Compound; Space group; System; Functional; Remark; Result; experimental value
CoSnF₆; No. 148; -; N12; -; largest local spin magnetic moment μ_spin 2.650 μ_B; -
CuAlF₆; No. 147; -1.6% biaxial strain in the (0001) plane; PBEsol; doubtful; "largest local spin magnetic moment μ_spin 0.957 μ_B; strain energy per atom 1.773 meV per atom; mean in-plane stress (negative in compression) -0.947 GPa"; -
VSnO₄; No. 109; spins up-down-up-down; r2SCAN; -; "largest local spin magnetic moment μ_spin 0.962 μ_B; E − E(FM start) 9.990 meV per V atom"; -
barium ferroniobate (Ba₂FeNbO₆); No. 123; P4/mmm order with 67% unlike pairs; HSE06; -; largest local spin magnetic moment μ_spin 4.237 μ_B; -
iron triiodide (FeI₃); No. 162; -; r2SCAN; -; largest local spin magnetic moment μ_spin 3.851 μ_B; -
CdNiO2; Pmmm; -; HSE06; -; largest local spin magnetic moment μ_spin 1.742 μ_B; -
cobalt metastannate (CoSnO₃); No. 148; -2% uniaxial strain along [0001]; HSE06; -; "largest local spin magnetic moment μ_spin 2.733 μ_B; strain energy per atom 2.855 meV per atom; σ_uniaxial (tensile > 0) -3.760 GPa"; -
Mn2CoAl; F-43m; -0.75% biaxial strain in the (110) plane; PBEsol; doubtful; "largest local spin magnetic moment μ_spin 2.373 μ_B; strain energy per atom 1.762 meV per atom; mean in-plane stress (negative in compression) -3.260 GPa"; -
KGdTe₂; No. 166; +1.5% uniaxial strain along [1-100], other dimensions held; PBEsol; -; "largest local spin magnetic moment μ_spin 6.953 μ_B; strain energy per atom 1.327 meV per atom; σ_uniaxial (tensile > 0) 0.802 GPa"; -
A-type diterbium trioxide; -; -; HSE12s; -; largest local spin magnetic moment μ_spin 5.907 μ_B; -
CrPt2In; P4/mmm; -; MN15-L; -; largest local spin magnetic moment μ_spin 4.013 μ_B; -
GdAgOTe; No. 129; -; DD-r2SCANH; -; largest local spin magnetic moment μ_spin 6.943 μ_B; -
manganic oxide (Mn₂O₃); No. 148; -1% biaxial strain in the (0001) plane; HSE06; -; largest local spin magnetic moment μ_spin 4.671 μ_B; unstrained Mn2O3 (Pbca): ordered moment 3.5 μB (for Mn, 2 K, neutron powder diffraction)
CsRb₃Gd₄Te₈; No. 166; -; TASK; -; largest local spin magnetic moment μ_spin 6.786 μ_B; -
UCu₂; No. 63; -; PBEsol; doubtful; largest local spin magnetic moment μ_spin 1.875 μ_B; -
vanadium(IV) oxide (VO₂); No. 60; -; HSE06; -; largest local spin magnetic moment μ_spin 1.051 μ_B; -
K₂VCl₃F; No. 71; spins alternating (110) planes; HSE12s; -; largest local spin magnetic moment μ_spin 2.698 μ_B; -
cupric molybdate-III; -; +2% biaxial strain in the (001) plane, other dimensions held; r2SCAN; -; "largest local spin magnetic moment μ_spin 0.669 μ_B; strain energy per atom 7.622 meV per atom; mean in-plane stress (negative in compression) 5.639 GPa"; -
MgMn₃SeSTe₂; No. 8; -; PBEsol; -; largest local spin magnetic moment μ_spin 4.301 μ_B; -
HgMn₃Se₃Te; No. 156; spins alternating (11-20) planes; LDA; -; largest local spin magnetic moment μ_spin 4.596 μ_B; -
C₁₄H₂₀CuF₁₂N₂O₂; No. 13; -; r2SCAN; -; largest local spin magnetic moment μ_spin 0.620 μ_B; -
SrMn7O12; Im-3; -; HSEsol; -; largest local spin magnetic moment μ_spin 3.864 μ_B; -
bismuth manganese trioxide (BiMnO₃); No. 146; -; PBEsol; not the ground state; largest local spin magnetic moment μ_spin 4.054 μ_B; BiMnO3 (monoclinic perovskite, C2): ordered moment 3.2 μB (for Mn, 20 K, neutron powder diffraction)
Pt₂VS₆; No. 12; on the lattice of Pt2TaS6; HSE06; -; largest local spin magnetic moment μ_spin 1.106 μ_B; -
CsUZrTe₅; No. 51; +2.25% shear strain between [001] and [010]; HISS; -; largest local spin magnetic moment μ_spin 2.068 μ_B; -
gadolinium disilicate (Gd₂Si₂O₇); No. 12; -; LDA+U; -; largest local spin magnetic moment μ_spin 6.859 μ_B; -
sodium manganese(III) oxide (NaMnO₂); No. 13; -; r2SCAN; -; largest local spin magnetic moment μ_spin 3.618 μ_B; NaMnO2 (C2/m): ordered moment 2.92 μB (for Mn)
C₁₂H₁₁Cl₃CoN₆; No. 2; at 1 GPa; PBEsol+SOC; -; "largest local spin magnetic moment μ_spin 2.396 μ_B; magnitude of the largest atomic orbital magnetic moment 0.164 μ_B"; -
LiLa₂FeO₆; No. 148; +1.5% uniaxial strain along [0001]; HSE06; not the ground state; "largest local spin magnetic moment μ_spin 2.719 μ_B; strain energy per atom 1.701 meV per atom; σ_uniaxial (tensile > 0) 3.227 GPa"; -
LiCrSe2; R-3m; -; HSE06; -; largest local spin magnetic moment μ_spin 3.158 μ_B; -
MoBiF6; R-3; -; PBEsol; -; "largest local spin magnetic moment μ_spin 2.449 μ_B; median optical transition energy E_med 7.633 eV"; -
Ba6Ni5O15; R32; +2% biaxial strain in the (10-10) plane, other dimensions held; r2SCAN; -; "largest local spin magnetic moment μ_spin 1.623 μ_B; strain energy per atom 8.311 meV per atom; mean in-plane stress (negative in compression) 4.959 GPa"; -